DFT results

We ran HSE06 on wulfenite (PbMoO4) (space group I41/a) (on the r2SCAN structure) and found that its computed band gap is 3.7 eV. We ran LDA on chalcopyrite manganese germanium diarsenide and found that its spin moment of Mn is 3.24 μB. When BaGa2Ge2O8 (space group P21/c) is calculated with r²SCANh, the electronic permittivity is 2.77. We ran HSE06+D3 on vacancy-ordered double perovskite rubidium hexabromostannate and found that its computed least direct gap is 2.29 eV. We ran r²SCAN+D3 on L12 ZrRh3 (space group Pm-3m) and found that its longitudinal speed of sound is 6.06 km/s, its transverse speed of sound is 3.37 km/s and its Debye temperature is 451 K. When it is measured, the Debye temperature is 436 K (calorimetric). We ran HSE06 on rock-salt VN (space group Fm-3m) and found that its spin moment of V is 1.34 μB. We ran DD-RSH-CAM with spin-orbit coupling on bismuth telluroiodide (space group P3m1) (after r2SCAN+rVV10 structural relaxation) and found that its computed band gap is 0.6 eV. In experiments on BiTeI (P3m1), the band gap is 0.36 eV (trigonal polar layered, optical spectroscopy). We ran r²SCAN, corrected for spin-orbit coupling on KIn(TeO3)2 (space group Pnma) and found that its computed band gap is 3.3 eV. When yellow-phase cesium tin iodide (space group Pnma) is calculated with r2SCAN, the lattice constant a is 10.626 Å and the lattice constant c is 17.944 Å. In the lab, it shows a = 10.35, b = 4.763, c = 17.684 Å (300 K, diffraction, on the paper's own axes). We ran rev-vdW-DF2 on akimotoite (magnesium metasilicate) (space group R-3) and found that its bulk modulus is 196 GPa. Experimentally, it has a bulk modulus of 212 GPa (ilmenite, Brillouin scattering). We ran rev-vdW-DF2 on Heusler Ru2MnGa (space group Fm-3m) and found that its volume is 13 Å³/atom. We ran AM05 on K3GdF6 (space group P21/c) and found that its spin moment of Gd is 6.77 μB. We ran LAK on hydroxyl topaz (Al2SiO4(OH)2) (space group Pnma) and found that its elastic constant C33 is 296 GPa, its elastic constant C44 is 119 GPa and its elastic constant C66 is 104 GPa. We ran PBE+U on Sr3Cr2O8 (space group R-3m) and found that its net magnetic moment is 0.2 μB/atom. As measured, Sr3Cr2O8 (monoclinic, orbitally ordered, C2/c) has a saturation moment per atom of 0.1515 μB (single crystal, in a saturating field, 1.5 K, pulsed high-field magnetisation). When pyrophanite (manganese titanate) is calculated with HSE06+D3 (remark: D3 may have made this false), the lattice constant a is 5.092 Å and the lattice constant c is 14.149 Å. As measured, MnTiO3 (R-3) has a = 5.126 Å (ilmenite). We ran B3LYP on Pb2V2O5(SeO3)2 (space group P-1) (geometry optimized with r2SCAN) and found that its computed least direct gap is 4.04 eV. We ran SCAN on KBOC (space group R3m) and found that its formation energy is -2.6 eV/atom. When lutetia (space group Ia-3) is calculated with vdW-DF3-opt2, the computed band gap is 3.5 eV. Measurements on it find a band gap of 5.8 eV (cubic). When pyrite-type manganese diselenide (geometry optimized with r2SCAN) is calculated with mBJ, the computed band gap is 0.9 eV. When V5Ge3 (space group I4/mcm) is calculated with r²SCAN0, the volume is 15 Å³/atom. Experimentally, V5Ge3 (P63/mcm) has a volume of 14.23 Å³/atom (diffraction). We ran G₀W₀@r²SCAN on B1 lead(II) sulfide (after r2SCAN+rVV10 structural relaxation) and found that its computed least direct gap is 0.92 eV. Experimentally, it has a smallest direct gap of 0.41 eV (rocksalt, 300 K). We ran B3LYP on Ca2CuO3 (space group Immm) and found that its computed least direct gap is 3.55 eV. When X2-Y2SiO5 (space group C2/c) is calculated with r²SCAN+D4, the volume is 13 Å³/atom. In the lab, it shows a volume of 13.32 Å³/atom (diffraction). When NaYbP2S6 (space group P-1) is calculated with rVV10, the formation energy is -0.8 eV/atom. We ran PBEsol, Reuss's bound at 300 K, on the crystal relaxed again in that on C16 Zr2Ni and found that its bulk modulus is 124 GPa. In the lab, it shows a bulk modulus of 119 GPa (CuAl2 type (C16), extrapolated to 0 K). When Sc2Al (space group P63/mmc) is calculated with r2SCAN, the volume is 21 Å³/atom. When thallium arsenic selenide (space group R3m) is calculated with r²SCAN-L, the lattice constant a is 10.151 Å and the lattice constant c is 7.170 Å. In the lab, it shows a = 9.8, c = 7.08 Å. We ran r²SCAN+rVV10 on tetrapotassium hexaniobate (space group Pna21) and found that its highest phonon at Γ with LO-TO splitting is 945 cm⁻¹. When CsCl-type thallium(I) chloride (after r2SCAN+rVV10 structural relaxation) is calculated with LC-ωPBE, the computed band gap is 7.1 eV. Measurements on TlCl (Pm-3m) find a band gap of 3.2 eV (cubic). When Nd3Ni13B2 (space group P6/mmm) is calculated with LDA, the volume is 12 Å³/atom. In the lab, it shows a volume of 13.14 Å³/atom (diffraction). We ran HSE06, corrected for spin-orbit coupling on pyrochlore lanthanum hafnate and found that its formation energy is -3.7 eV/atom. When Eu3In2P4 (space group Pnnm) is calculated with HSE06, the computed band gap is 0.5 eV. As measured, Eu3In2P4 (Pnnm) has a band gap of 0.5 eV (approximate, from ln rho = Eg/2kT fit over 130-300 K, resistivity vs temperature).